According to PBE, a substitutional tin impurity at the indium site (Sn_In) (site 2 of 6) in ordered InP₀.₅As₀.₅ (space group #1) (1/12 substitution) has a calculated HOMO-LUMO gap of 0.000 eV.
According to PBEsol, a substitutional selenium impurity at the sulfur site (Se_S) in Sr₃Sc₂Cu₂O₅S₂ (space group #139) (1/4 substitution) has a calculated largest E_g near the Fermi energy of 1.796 eV and a calculated HOMO-LUMO gap of 1.796 eV. Measurements on undoped Sr3Sc2Cu2O5S2 (I4/mmm) find a band gap of 3.11 eV (powder, diffuse reflectance).
According to PBE, a neutral Ge-on-Li antisite in Li2Ag4SnGe (space group R-3m) (32-atom cell, from the pure elements) (remark: doubtful: it includes the strain energy of another functional's geometry) has a formation enthalpy of 1.95 eV.
At the PBE level, a substitutional lead impurity at the bismuth site (Pb_Bi) in NaBiTe₂ (space group #166) (1/7 substitution) shows a cell length a of 4.500 angstrom, a c lattice constant of 23.01 angstrom, a mean distance between the dopant and its 6 nearest neighbours of 3.240 angstrom and a relative change in mean atomic volume of -0.017 %.
According to r²SCAN+D4, a (010)-oriented In₂GaSb₂As surface (space group #8) (slab thickness = 6.7 Å) has an ionisation energy of 4.95 eV.
According to PET-MAD-S 1.6 (machine-learned potential), HfZrSi4 (space group Pmma) has an atomic volume of 16.4 Å³ per atom.
At the r2SCAN level, a neutral vacancy on the lead sublattice (V_Pb) (next to 4 Ge) in PbSiGe₂ (space group #156) (32-atom supercell, elemental reference states) shows a formation enthalpy of 1.15 eV.
At the PBE level, a (112̄0)-oriented 2H delafossite CuInO₂ surface (slab thickness = 5.0 Å) shows an ionisation energy of 4.66 eV.
According to PBEsol, a (010)-oriented Y₂AlSnSi₂ surface (space group #12) (slab thickness = 8.3 Å) has a γ_surf of 1.05 J/m².
According to r2SCAN, a (010)-oriented LaAu surface (space group #63) (slab thickness = 22.7 Å) has a near-Fermi-level density of states (DOS, window half-width ≈ 0.2 eV) of 0.775 states/eV per atom.
According to MACE-MPA-0+D3(BJ) (machine-learned potential), ordered In₁.₅Ga₀.₅O₃ (space group #146) has an E_form of -1.85 eV per atom.
At the r2SCAN level, a neutral vacancy on the titanium sublattice (V_Ti) (site 2 of 2) in Hf₂Ti₂NbN₅ (space group #160) (periodic cell with 40 atoms) shows a near-Fermi-level density of states (DOS, window half-width ≈ 0.4 eV) of 0.344 states/eV per atom.